DFT results

- Sc6Ru5Zn (space group Immm): r2SCAN meta-GGA net magnetization 0.00 μ_B/atom
- ScZr4Te4 (space group I4/m): r²SCAN+rVV10 net magnetization 0.14 μ_B/atom
- TiRhSn (space group F-43m): r2SCAN meta-GGA E_form -0.63 eV per atom
- Mg4Al6O12Te (space group I-43m): r2SCAN meta-GGA net magnetization 0.00 μ_B/atom
- Pr2Sn3Bi (space group Amm2): r2SCAN meta-GGA (remark: 4f moments left out) net magnetization 0.00 μ_B/atom
- Sc30NS42 (space group Pm), nonmagnetic calculation: r2SCAN meta-GGA atomic volume 19.3 Å³/atom
- ScCo2Ga3 (space group Cmcm): r2SCAN meta-GGA bulk modulus 115 GPa
- Ba2LaInSe5 (space group Cmc21): HSE06 hybrid DFT calculated direct band gap 1.92 eV, calculated energy gap including spin-orbit interaction 1.81 eV
- Si3As4 (space group P-43m): DD-r²SCANH with spin-orbit coupling bandgap difference (lowest direct − fundamental, DD-r2SCANH) 0.05 eV
- M-type gadolinium orthotantalate, face: (0 1 1): r2SCAN meta-GGA Wulff-shape surface energy Σγ_hkl A_hkl/ΣA_hkl 1.08 J/m^2, Wulff area fraction of the main facet family 30 %, Wulff shape flatness 1.363, Wulff shape elongation 1.16, Wadell sphericity of the Wulff polyhedron 0.91, E_f of a 5 nm nanoparticle -3.395 eV per atom
- CaHfN2 (space group R-3m): r²SCAN, Reuss's bound at 300 K BR (300 K, r2SCAN) 173.9 GPa
- BaTe3 (space group P-421m): r2SCAN meta-GGA E_form -1.07 eV per atom
- wadsleyite (dimagnesium silicate), Ne_{i}: r2SCAN meta-GGA Ne–host binding energy for a single guest atom -3.97 eV, V(host + one Ne atom) − V(host) 11.9 Å³, change in total magnetic moment of the cell on adding one Ne atom 0.00 μB
- Fe3Ni13 (space group P4/mmm): r²SCAN, from the Fermi surface average Drude plasma frequency 6.07 eV
- NbW3Mo2 (space group Imma): r2SCAN meta-GGA bulk modulus 279 GPa
- Li4CrO4 (space group Cmcm): r²SCAN+U D_calc 2.76 g/cm3, ΔE vs. competing phases 17 meV atom⁻¹
- YPdZn (space group Pnma), H_{i}: r2SCAN meta-GGA H–host binding energy for a single guest atom 0.13 eV, V(host + one H atom) − V(host) 3.2 Å³, change in total magnetic moment of the cell on adding one H atom 0.00 μB
- Ag2ZnGeTe4 (space group I-4): HSE06 with spin-orbit coupling where it matters, averaged at 300 K, over all directions average hole effective mass (HSE06) 0.33 m₀
- Au2(SeO3)2(SeO4) (space group Cmc21), V on Se's site: r²SCAN+rVV10, against HSE06's band edges donor depth below Ec 0.90 eV, acceptor ionisation energy (EA − EV) 1.78 eV, ionisation energy of the defect's deepest level with respect to the closer band edge 0.90 eV, defect-related photoluminescence (PL) peak energy 1.33 eV, classical barrier for nonradiative carrier capture 0.98 eV
- wurtzite-kesterite Ag2ZnSiS4: HSE06 hybrid DFT E_form -0.62 eV per atom
- ordered Mg0.25Hg0.5Cd0.25S (space group I-42m): HSE06 with spin-orbit coupling ΔEg (smallest vertical gap minus band gap, HSE06 with SOC) 0.00 eV, Eg(HSE06) − Eg(HSE06+SOC) 0.01 eV
- CaPtCu4 (space group Cmmm): r2SCAN meta-GGA calculated E_gap 0.00 eV
- TlI-type stannous sulfide: HSE06 hybrid DFT calculated direct band gap 1.11 eV, calculated energy gap including spin-orbit interaction 0.57 eV; vs lab value: SnS (Pnma): smallest direct gap 1.23 eV (20 K, photoreflectance), band gap 1.08 eV (300 K, optical absorption)
- SrBi2O6 (space group P-31m): HSEsol calculated E_gap 3.00 eV; vs lab value: optical gap 2.0 eV (diffuse reflectance)
- Pd48GaP15 (space group Cm): r2SCAN meta-GGA bulk modulus 154 GPa
- FeRh4Ge2 (space group R-3m): r2SCAN meta-GGA E_form -0.46 eV per atom
- Tm2Cu2Pb (space group P4/mbm): r2SCAN meta-GGA bulk modulus 82 GPa
- Bi4As2Se3 (space group P-3m1): HSE06 hybrid DFT calculated direct band gap 0.61 eV
- BaSn3O4 (space group P-62c): DD-r²SCANH with spin-orbit coupling bandgap difference (lowest direct − fundamental, DD-r2SCANH) 0.00 eV
- Ge2SiO6 (space group Ibam): derived from HSE06, and from the study of self-trapping (r²SCAN, with the carrier's self-interaction removed), with any spin-orbit correction calculated conduction band minimum relative to the small hole polaron level, with any spin-orbit correction to Eg 3.71 eV
- Sr2CrReO6 (space group Fm-3m): r2SCAN meta-GGA net magnetization 0.10 μ_B/atom; vs lab value: Sr2CrReO6 (Fm-3m): saturation moment per atom 0.129 μB (film, magnetometry)
- TiCuSi (space group Pnma), (210) surface plane: r2SCAN meta-GGA (remark: on (210), N next to Ti, H to Si and Ti) energy barrier for NH3 dissociation from the molecularly adsorbed state (r²SCAN) 1.24 eV, transition-state energy ETS for dissociative adsorption of NH3 (r²SCAN) -0.076 eV